First-principles data

WC gives tetragonal sodium mercury oxide Na2HgO2 (space group I4/mmm) ((001) biaxial strain, ε = +1.6%) a calculated E_g (direct) of 1.836 eV.
MACE-MPA-0+D3(BJ) (machine-learned potential) gives orthorhombic cadmium mercury beryllium selenide CdHgBe3Se5 (space group Imm2) (uniaxial [100] strain of +2.4%, laterally clamped) a strain energy of 3.881 meV per atom and a uniaxial stress σ (positive in tension) of 2.420 GPa.
PBE+D3(BJ) gives monoclinic tungsten molybdenum sulfide WMoS4 (space group Pm) ((001) biaxial strain, ε = -0.5%) a lattice parameter along the a axis of 5.438 Å, a lattice parameter b of 3.140 Å, a unit cell dimension c of 6.293 Å, a ρ_calc of 6.585 g/cc, an average nearest-neighbor distance of 2.398 Å and a shortest center-to-vertex distance in the S coordination polyhedron of 2.396 Å.
MACE-MPA-0 (machine-learned potential) gives B20 RuGe a volume per atom of 14.6 Å^3/atom.
GGA-PBE predicts that tetragonal yttrium lead tantalum oxide YPb2TaO6 (space group P4/mmm) (at p = 4 GPa) has a volume change of -2.639 %.
HSEsol predicts that trigonal gallium aluminum arsenide GaAlAs2 (space group P3m1) (ordered P3m1 structure with 33% unlike-atom pairs) has a calculated band-gap energy of 1.61 eV.
GGA-PBE gives monoclinic scandium indium aluminum nitride ScInAlN3 (space group P2_1) a ρ_calc of 4.693 g/cc and an average nearest-neighbor distance of 1.988 Å.
rigid-ion Morse (force field) gives SnGeO4 (space group Cmmm) (+1.5% uniaxial strain along [001]) a strain energy of 2.674 meV per atom and a uniaxial stress σ (positive in tension) of 5.331 GPa.
GGA-PBEsol gives tetragonal CaAg3 intermetallic (space group I4/mmm) an average DOS within approximately ±0.2 eV of the Fermi level of 0.411 states/eV per atom and a Fermi-surface average of v_F of 8.230 10⁵ m/s.
RPBE gives D03 Fe3Ga (space group Fm-3m) a magnetic moment of 1.69 Bohr magnetons per atom.
PBE+D3(BJ) predicts that rhombohedral CaNS3 (space group R-3) has a volume per atom of 18.9 Å^3/atom.
CHGNet 0.3.0 (machine-learned potential) predicts that tetragonal lanthanum nickel titanium oxide La2NiTiO6 (space group P4/mmm) has an elastic constant C44 of 28.59 GPa, a Poisson's ratio ν_H in the Hill approximation of 0.355, a speed of sound (longitudinal, polycrystalline) of 5.991 km/s, a transverse acoustic velocity v_T in polycrystalline form of 2.838 km/s and a Θ_D (elastic) of 412.9 K.
GGA-PBEsol gives cubic Mo6PtAl intermetallic (space group Pm-3) ((110) biaxial strain, ε = -1.6%) a volume per atom of 14.8 Å^3/atom.
GGA-PBE gives a sheet of SnSSe a calculated band-gap energy of 0.18 eV.
rigid-ion Morse (force field) predicts that orthorhombic strontium tin oxide SrSnO3 (space group Imma) ((001) biaxial strain, ε = -1.5%) has a strain energy of 5.583 meV per atom and a ⟨σ_∥⟩ (tension positive) of -4.571 GPa.
PBEsol+D3(BJ) gives trigonal Mg6SSe3Te2 (space group P3m1) (remark: doubtful: it includes the strain energy of another functional's geometry) a formation energy per atom of -1.06 eV per atom.
r2SCAN+rVV10 predicts that orthorhombic Ti4CN3 (space group Cmmm) has an average DOS within approximately ±0.2 eV of the Fermi level of 0.356 states/eV per atom.
PBE+D3(BJ) gives monoclinic AgGaSSe (space group Pm) ((010) biaxial strain, ε = -0.75%) a ⟨σ_∥⟩ (tension positive) of -0.919 GPa.
GGA-PBE predicts that MnFe3B4 (space group Pm) (-1% biaxial strain in the (001) plane) has an average DOS within approximately ±0.2 eV of the Fermi level of 0.602 states/eV per atom, a DOS spin polarization near E_F of -68.47 % and a highest spin magnetic moment among all atomic sites of 1.667 μB.
PET-OMat-S (machine-learned potential) gives Co2Ni (space group P-3m1) a volume per atom of 10.8 Å^3/atom.
GGA-PBE predicts that orthorhombic tin germanide Sn5Ge (space group F222) ((001) biaxial strain, ε = -1%) has an average DOS within approximately ±0.2 eV of the Fermi level of 0.429 states/eV per atom.
PET-OMat-S (machine-learned potential) gives cubic Sr3PCl3 (space group Pm-3m) a speed of sound (longitudinal, polycrystalline) of 4.610 km/s, a transverse acoustic velocity v_T in polycrystalline form of 2.718 km/s and a Θ_D (elastic) of 283.3 K.
LDA gives zincblende CaTe a volume per atom of 41.6 Å^3/atom. In experiments on CaTe (Fm-3m), the volume is 31.93 Å³/atom (diffraction).
GGA-PBEsol predicts that tetragonal strontium iron oxide SrFeO2 (space group P4/mmm) has an average DOS within approximately ±0.2 eV of the Fermi level of 0.468 states/eV per atom, a Fermi-surface average of v_F of 3.565 10⁵ m/s, a DOS spin polarization near E_F of -61.83 %, a G_VRH of 78.53 GPa, an E_Hill of 191.7 GPa and an elastic constant C11 of 255.9 GPa.